Task: estimate the HSE06 hybrid DFT result for Rh2ZnPtBi8 (space group I4/mmm) (remark: without LO-TO splitting).
Answer: highest phonon wavenumber at q = 0 (without LO–TO splitting) 133 cm^-1

Q: What does r2SCAN meta-GGA give for Ti2MnPt2CuAl2 (space group P-4m2) (remark: without LO-TO splitting)?
A: The highest phonon wavenumber at q = 0 (without LO–TO splitting) is 366 cm^-1.

Task: estimate the HSE06 hybrid DFT result for ordered CaMg0.5Cd1.5Ag2 (space group P-4m2) (remark: without LO-TO splitting).
Answer: highest phonon wavenumber at q = 0 (without LO–TO splitting) 207 cm^-1

Task: estimate the PET-OMat-S (machine-learned potential) result for Sc2ZrIn (space group P4/mmm) (remark: without LO-TO splitting).
Answer: highest phonon wavenumber at q = 0 (without LO–TO splitting) 203 cm^-1

Task: estimate the MACE-MPA-0 (machine-learned potential) result for Ga4SnSb2Se (space group I-42m) (remark: without LO-TO splitting).
Answer: highest phonon wavenumber at q = 0 (without LO–TO splitting) 197 cm^-1

Q: What does MACE-MPA-0 (machine-learned potential) give for Zn3PbHg2S6 (space group P1) (remark: without LO-TO splitting)?
A: The highest phonon wavenumber at q = 0 (without LO–TO splitting) is 290 cm^-1.

Q: What does PET-OMat-S (machine-learned potential) give for Na3Ag3Zn2NiO6 (space group P31m) (remark: without LO-TO splitting)?
A: The highest phonon wavenumber at q = 0 (without LO–TO splitting) is 489 cm^-1.

Task: estimate the MACE-MPA-0 (machine-learned potential) result for Ca3ScNSb2 (space group Immm) (remark: without LO-TO splitting).
Answer: highest phonon wavenumber at q = 0 (without LO–TO splitting) 391 cm^-1

Q: What does DFT (PBEsol) give for MnFe3Ni8 (space group Fmmm) (remark: without LO-TO splitting)?
A: The highest phonon wavenumber at q = 0 (without LO–TO splitting) is 311 cm^-1.

Task: estimate the MACE-MPA-0+D3(BJ) (machine-learned potential) result for Na2TlNbO4 (space group I-42m) (remark: without LO-TO splitting).
Answer: highest phonon wavenumber at q = 0 (without LO–TO splitting) 750 cm^-1

Q: What does DFT (PBEsol) give for MnTiSb2 (space group P-3m1) (remark: without LO-TO splitting)?
A: The highest phonon wavenumber at q = 0 (without LO–TO splitting) is 247 cm^-1.

Task: estimate the r2SCAN meta-GGA result for Sr2CuO2I (space group R-3m) (remark: without LO-TO splitting).
Answer: highest phonon wavenumber at q = 0 (without LO–TO splitting) 651 cm^-1

Task: estimate the PET-OMat-S (machine-learned potential) result for ordered MnAl1.5Ga1.5 (space group P2/m) (remark: without LO-TO splitting).
Answer: highest phonon wavenumber at q = 0 (without LO–TO splitting) 386 cm^-1

Task: estimate the SevenNet-0 (machine-learned potential) result for Ta4IrCd3 (space group Pmmm) (remark: doubtful: it relaxed to a cell whose proportions differ from the given one's by over 8%; without LO-TO splitting).
Answer: highest phonon wavenumber at q = 0 (without LO–TO splitting) 182 cm^-1

Task: estimate the DFT (PBEsol) result for Pd4CuIn (space group F-43m) (remark: without LO-TO splitting).
Answer: highest phonon wavenumber at q = 0 (without LO–TO splitting) 347 cm^-1

Q: What does SevenNet-0 (machine-learned potential) give for Zn2SiSe4 (space group I-42d) (remark: without LO-TO splitting)?
A: The highest phonon wavenumber at q = 0 (without LO–TO splitting) is 401 cm^-1.

Q: What does SevenNet-0 (machine-learned potential) give for TiTaNiSi5 (space group P4/mmm) (remark: without LO-TO splitting)?
A: The highest phonon wavenumber at q = 0 (without LO–TO splitting) is 315 cm^-1.

Task: estimate the PET-OMat-S (machine-learned potential) result for Ca4NiCu3 (space group Pmm2) (remark: without LO-TO splitting).
Answer: highest phonon wavenumber at q = 0 (without LO–TO splitting) 203 cm^-1

Task: estimate the MACE-MPA-0 (machine-learned potential) result for Pd2Ni3In3 (space group P-62m) (remark: without LO-TO splitting).
Answer: highest phonon wavenumber at q = 0 (without LO–TO splitting) 206 cm^-1

Q: What does PET-MAD-S 1.6 (machine-learned potential) give for CaRh3Ge2 (space group P6/mmm) (remark: without LO-TO splitting)?
A: The highest phonon wavenumber at q = 0 (without LO–TO splitting) is 276 cm^-1.

Q: What does PET-OMat-S (machine-learned potential) give for NbFeIrNi (space group Pmmm) (remark: without LO-TO splitting)?
A: The highest phonon wavenumber at q = 0 (without LO–TO splitting) is 239 cm^-1.

Task: estimate the SevenNet-l3i5 (machine-learned potential) result for Pt3Au3NiSn (space group Amm2) (remark: without LO-TO splitting).
Answer: highest phonon wavenumber at q = 0 (without LO–TO splitting) 161 cm^-1

Task: estimate the SevenNet-0 (machine-learned potential) result for UAg2 (space group Cmcm) (remark: without LO-TO splitting).
Answer: highest phonon wavenumber at q = 0 (without LO–TO splitting) 176 cm^-1

Q: What does MACE-MPA-0 (machine-learned potential) give for TaTi2Cr4Mo (space group Pmmm) (remark: without LO-TO splitting)?
A: The highest phonon wavenumber at q = 0 (without LO–TO splitting) is 239 cm^-1.

Q: What does PET-OMat-S+D3(BJ) (machine-learned potential) give for C2H12Ga2N2 (space group P2_1/c) (pressure: 4 GPa) (remark: without LO-TO splitting)?
A: The highest phonon wavenumber at q = 0 (without LO–TO splitting) is 3297 cm^-1.

Task: estimate the PET-OMat-S (machine-learned potential) result for WAs (space group I4_1md) (in the unit cell of TaAs) (remark: without LO-TO splitting).
Answer: highest phonon wavenumber at q = 0 (without LO–TO splitting) 242 cm^-1

Task: estimate the PET-OMAD-S (machine-learned potential) result for Ti6AlSn (space group Pmm2) (remark: without LO-TO splitting).
Answer: highest phonon wavenumber at q = 0 (without LO–TO splitting) 318 cm^-1

Q: What does PET-MAD-S 1.6 (machine-learned potential) give for Zr3VC3N (space group R3m) (remark: without LO-TO splitting)?
A: The highest phonon wavenumber at q = 0 (without LO–TO splitting) is 679 cm^-1.

Experiment gives SiO2 (P41212) a highest zone-centre phonon of 1196 cm⁻¹ (powder, infrared spectroscopy).
Q: What does HSE06 hybrid DFT give for low cristobalite (silicon dioxide) (remark: without LO-TO splitting)?
A: The highest phonon wavenumber at q = 0 (without LO–TO splitting) is 1224 cm^-1.

Task: estimate the MACE-MPA-0 (machine-learned potential) result for Ti3Ir2Cu (space group P-3m1) (remark: without LO-TO splitting).
Answer: highest phonon wavenumber at q = 0 (without LO–TO splitting) 238 cm^-1

Task: estimate the EAM (force field) result for Co3PtCu2 (space group Amm2) (remark: without LO-TO splitting).
Answer: highest phonon wavenumber at q = 0 (without LO–TO splitting) 291 cm^-1

Task: estimate the DFT (PBEsol) result for CaScAu (space group P-62m) (remark: without LO-TO splitting).
Answer: highest phonon wavenumber at q = 0 (without LO–TO splitting) 271 cm^-1